Computed values

With hybrid DFT (HSE06), we obtain for a (001)-oriented slab of CaBr2 (with a thickness of about 11 Å) a calculated smallest direct gap of 5.226 eV. With hybrid DFT (HSE06), we obtain for monoclinic ZrSnS4 (P2/m) a calculated smallest direct gap of 1.502 eV. Calculations on the (101) surface of CaCdF4 (P4/mmm) (6.4 Å film) with revPBE+D3(BJ) yield a calculated smallest direct gap of 4.395 eV. With PBE+D3(BJ), we obtain for rhombohedral WSSe (R3m) a calculated smallest direct gap of 1.797 eV. As measured, WSSe (alloy, P63/mmc) has an optical gap of 1.77 eV (1 layer, micro-photoluminescence peak). Calculations on the (001) surface of monoclinic TiGe2O6 (C2) (17.6 Å thick film) with PBE+U yield a calculated smallest direct gap of 3.873 eV. Calculations on a (010)-oriented slab of InAlN2 (roughly 12 angstroms thick, using the ordered phase's crystallographic axes, outermost indium atoms replaced by yttrium) with HSE06@PBE yield a calculated smallest direct gap of 1.930 eV. Calculations on the (010) surface of brookite TiO2 (Pbca) (4.6 Å film) with DFT (r2SCAN) yield a calculated smallest direct gap of 3.881 eV. In experiments on bulk TiO2 (brookite, Pbca), the band gap is 3.2 eV. Calculations on GeBiInTe4 (R3m) with r²SCAN+rVV10 (remark: doubtful: the gap is so narrow that the bands may be crossed or inverted) yield a calculated smallest direct gap of 0.740 eV. Calculations on the (110) surface of rock salt NaH (10.2 Å thick film) with hybrid DFT (HSE06) yield a calculated smallest direct gap of 4.350 eV. Calculations on the (10-10) surface of wurtzite CdSe (P63mc) (3.7 Å film) with HSEsol yield a calculated smallest direct gap of 2.668 eV. In experiments on bulk CdSe (hexagonal, P63mc), the band gap is 1.74 eV. With DFT (PBE), we obtain for the (11-20) surface of rhombohedral CdZnSeTe (R3m) (8.4 Å thick film) a calculated smallest direct gap of 1.609 eV. Calculations on monoclinic MgPb3I8 (P2/m) with HSE06@PBE yield a calculated smallest direct gap of 3.170 eV. With rev-vdW-DF2, we obtain for trigonal WSTe (P-3m1) a calculated smallest direct gap of 1.486 eV. Calculations on the (110) surface of MgO (7.5 Å thick film) with hybrid DFT (HSE06) yield a calculated smallest direct gap of 3.259 eV. As measured, bulk MgO (Fm-3m) has a band gap of 7.8 eV (direct). With hybrid DFT (HSE06), we obtain for the (110) surface of roquesite (CuInS2) (7.9 Å thick film) a calculated smallest direct gap of 1.671 eV. Experiment gives bulk CuInS2 (chalcopyrite, I-42d) a band gap of 1.5 eV (298 K). Calculations on the (11-20) surface of rhombohedral ZnSiP2 (R3m) (7.6 Å thick film) with DFT (PBE) yield a calculated smallest direct gap of 0.874 eV. In the lab, bulk ZnSiP2 (chalcopyrite, I-42d) shows a smallest direct gap of 2.96 eV (298 K, at Gamma). With HSE06@PBE, we obtain for the (010) surface of orthorhombic GeSiO4 (Cmmm) (9.2 Å thick film) a calculated smallest direct gap of 3.785 eV. Calculations on the (10-11) surface of Li2HfN2 (P-3m1) (7.5 Å film) with PBE0@PBE yield a calculated smallest direct gap of 2.882 eV. With hybrid DFT (HSE06), we obtain for the (110) surface of orthorhombic tridymite (SiO2) (C222_1) (13.2 Å thick film) a calculated smallest direct gap of 3.212 eV. In experiments on bulk SiO2 (P42/mnm), the optical gap is 8.75 eV (single crystal, 290 K, optical absorption threshold). With HSE06@PBE, we obtain for a sheet of Sn7ZnO8 (Cm) (1 layer) a calculated smallest direct gap of 3.552 eV. With HSE06@PBE, we obtain for a (001)-oriented slab of HfO2 (with a thickness of about 8 Å) a calculated smallest direct gap of 4.803 eV. With PBE0@PBE, we obtain for the (111) surface of vacancy-ordered double perovskite Cs2PbCl6 (6.3 Å thick film) a calculated smallest direct gap of 3.531 eV. Calculations on a freestanding sheet of monoclinic HfZrS4 (C2/m) (3L) with HSE06@PBE yield a calculated smallest direct gap of 1.963 eV. With DFT (PBE), we obtain for the (001) surface of beta-CsCl (6.9 Å thick film) a calculated smallest direct gap of 4.631 eV. When bulk CsCl (Pm-3m) is measured, the band gap is 8.1 eV. With r²SCAN+rVV10, we obtain for the (101) surface of tetragonal TlInTe2 (I4/mcm) (10.9 Å film) a calculated smallest direct gap of 1.387 eV. Calculations on SnGeO4 (Cmmm) with DFT (PBEsol) yield a calculated smallest direct gap of 0.636 eV. Calculations on CeOS (P3m1) with HSEsol yield a calculated smallest direct gap of 1.046 eV. Calculations on orthorhombic SiGe (Pmm2) with HSE06@PBE yield a calculated smallest direct gap of 1.213 eV. Calculations on the (010) surface of monoclinic Al4P3As (Cm) (9.8 Å thick film) with SCAN yield a calculated smallest direct gap of 1.415 eV. With PBE+D3(BJ), we obtain for the (100) surface of rutile GeO2 (11.2 Å thick film) a calculated smallest direct gap of 1.580 eV. Measurements on bulk GeO2 (rutile, P42/mnm) find a band gap of 4.68 eV (10 K, optical absorption). With DFT (PBEsol), we obtain for the (100) surface of LaSbTe (P4/nmm) (8.7 Å film) (remark: doubtful: the gap is so narrow that the bands may be crossed or inverted) a calculated smallest direct gap of 0.145 eV. Calculations on a freestanding sheet of CdI2-type HfS2 (1 layer thick) with DFT (PBE) yield a calculated smallest direct gap of 2.050 eV.